Simulation summary

According to HSE06 hybrid DFT, rhombohedral LaAuO$_2$ in R$\bar{3}$m, #166 (+1.5% biaxial strain in the (0001) plane) (remark: without LO-TO splitting) has a highest phonon wavenumber at q = 0 (without LO–TO splitting) of 638 cm⁻¹.

At the GFN1-xTB (tight binding) level, tetragonal AgCu$_2$I$_4$ in P$\bar{4}$2m, #111 (+1.2% biaxial strain in the (001) plane) (remark: without LO-TO splitting) shows a highest phonon wavenumber at q = 0 (without LO–TO splitting) of 189 cm⁻¹.

At the PET-OMat-S (machine-learned potential) level, trigonal CoNiCuAl$_2$ in P3m1, #156 (+4.5% shear strain between [0001] and [1-100]) (remark: without LO-TO splitting) shows a highest phonon wavenumber at q = 0 (without LO–TO splitting) of 398 cm⁻¹.

According to MACE-MPA-0 (machine-learned potential), β-CuAlO$_2$ (remark: without LO-TO splitting) has a highest phonon wavenumber at q = 0 (without LO–TO splitting) of 779 cm⁻¹. Experiment gives CuAlO2 (rhombohedral delafossite, R-3m) a highest zone-centre phonon of 767.2 cm⁻¹ (Raman spectroscopy).

At the PET-OMat-S (machine-learned potential) level, cubic ZrRuPdGa in F$\bar{4}$3m, #216 (remark: without LO-TO splitting) shows a highest phonon wavenumber at q = 0 (without LO–TO splitting) of 191 cm⁻¹.

At the r2SCAN+rVV10 level, Sn2Bi2STe4 in P-3m1 (remark: without LO-TO splitting) shows a highest phonon wavenumber at q = 0 (without LO–TO splitting) of 190 cm⁻¹.

At the DFT (PBEsol) level, monoclinic LiGeTaO$_5$ in C2/c, #15 (remark: without LO-TO splitting) shows a highest phonon wavenumber at q = 0 (without LO–TO splitting) of 908 cm⁻¹.

According to DFT (PBEsol), rhombohedral Al$_3$B$_2$As$_5$ in R3m, #160 (+2.4% biaxial strain in the (10-10) plane) (remark: without LO-TO splitting) has a highest phonon wavenumber at q = 0 (without LO–TO splitting) of 626 cm⁻¹.

According to DFT-LDA, tetragonal CsGaTe$_2$ in P4$_2$/m, #84 (remark: without LO-TO splitting) has a highest phonon wavenumber at q = 0 (without LO–TO splitting) of 248 cm⁻¹.

According to DFT (PBEsol), NaLaTe2 in P-3m1 (remark: without LO-TO splitting) has a highest phonon wavenumber at q = 0 (without LO–TO splitting) of 178 cm⁻¹.

According to r2SCAN meta-GGA, Tl2ZnF4 in I4/mmm (remark: without LO-TO splitting) has a highest phonon wavenumber at q = 0 (without LO–TO splitting) of 394 cm⁻¹.

At the WC level, orthorhombic KCaBr$_3$ in Cmcm, #63 (remark: without LO-TO splitting) shows a highest phonon wavenumber at q = 0 (without LO–TO splitting) of 222 cm⁻¹.